Calculated properties

According to DFT (PBEsol), Tl2SbBi in Ima2 has an electronic density of states near the Fermi level (within about 0.4 eV) of 0.213 states/eV per atom and an energy relative to the P-4m2 ordering of 0.261 meV atom⁻¹.
According to DFT (r2SCAN), TiHf2TaSi4 in Pmmm (+1.5% uniaxial strain along [100], other dimensions held) has a mean nearest-neighbor separation of 2.641 Å, a shortest Hf–neighbor distance in the first coordination shell of 2.709 Å and a d<sub>max</sub> from Hf to its first coordination shell of 3.042 Å.
At the r2SCAN+rVV10 level, MnHg<sub>3</sub>Se<sub>4</sub> in P-43m (+1% biaxial strain in the (111) plane) shows a total magnetic moment per atom of 0.62 μB per atom.
According to vdW-DF2, Cs<sub>2</sub>LiVI<sub>6</sub> in P-3m1 has an electronic density of states near the Fermi level (within about 0.2 eV) of 0.719 states/eV per atom, a spin polarisation near the Fermi level of 99.30 % and a highest spin moment of any atom of 2.186 Bohr magnetons.
At the AM05 level, antiperovskite Sr<sub>3</sub>SnO (-3% biaxial strain in the (001) plane) shows a power reflection coefficient at 589 nm of 39.12 %, a refractive index at 589 nm of 3.306, an imaginary refractive index (589 nm) of 1.784, a refractive index at 193 nm of 0.911 and an imaginary refractive index (193 nm) of 1.367.
According to TM, Zr5NbC2As2 in Amm2 (on the lattice of Ti5NbC2As2) (remark: doubtful) has an electronic density of states near the Fermi level (within about 0.2 eV) of 0.314 states/eV per atom.
At the hybrid DFT (HSE06) level, Ca<sub>3</sub>WO<sub>6</sub> in P2<sub>1</sub>/c (at 1.5 GPa) shows a calculated direct band gap of 4.958 eV.
According to r2SCAN+D3(BJ), C<sub>10</sub>H<sub>18</sub>Br<sub>2</sub>N<sub>4</sub>S<sub>2</sub>Sn in P-1 has a lattice parameter a of 6.922 Å, a b-axis length of 7.244 Å, a unit cell dimension c of 8.656 Å, a calculated density of 2.166 g/cc, a mean nearest-neighbor separation of 1.217 Å and a shortest C–neighbor distance in the first coordination shell of 1.074 Å. When C10H18Br2N4S2Sn (P-1) is measured, a = 8.641, b = 7.236, c = 7.337 Å (293 K, X-ray diffraction, on the paper's own axes).
At the hybrid DFT (HSE06) level, TiNb11 in Cmmm (-3% uniaxial strain along [100]) shows a calculated band-gap energy of 0.00 eV.
According to WC, KAg<sub>2</sub>SbCl<sub>6</sub> in R3 (remark: doubtful) has a harmonic average of the effective mass of holes over crystal directions of 3.044 mₑ.
At the HISS level, α-ThSi2-type LaSi<sub>2</sub> in I4<sub>1</sub>/amd shows an electronic density of states near the Fermi level (within about 0.2 eV) of 0.420 states/eV per atom.
At the r2SCAN+D3(BJ) level, ordered SnS<sub>1.2</sub>Te<sub>0.8</sub> in P3m1 shows a volume per atom of 26.6 Å3/atom.